Computed values

tetragonal Ag2KSbS4 (No. 121)
functional: rVV10
unit-cell edge length a: 6.936 Å
unit-cell parameter c: 8.557 Å
experiment: a = 6.886, c = 8.438 Å (diffraction)

L10 iron platinum
functional: DFT (PBE)
atomic volume: 14.0 Å3/atom
experiment: volume 13.70 Å³/atom (diffraction)

monoclinic boron carbide (No. 8), r2SCAN-optimized structure
functional: G0W0 and the Wannier-Mott model, for the lowest exciton, which may be dark or indirect
remark: estimated for the indirect exciton, with the direct one at 4.27 eV, and with the binding by the Wannier–Mott model
theoretical optical gap: 3.92 eV
experiment: B4C (rhombohedral, R-3m): band gap 2.1 eV (298 K, listed as direct)

rock-salt CaTe (Fm-3m)
functional: AM05
aggregate shear modulus: 24.5 GPa
E (polycrystalline average): 60.4 GPa
effective isotropic Poisson ratio: 0.235
elastic modulus C11: 86.8 GPa
elastic modulus C12: 13.6 GPa
elastic modulus C13: 13.6 GPa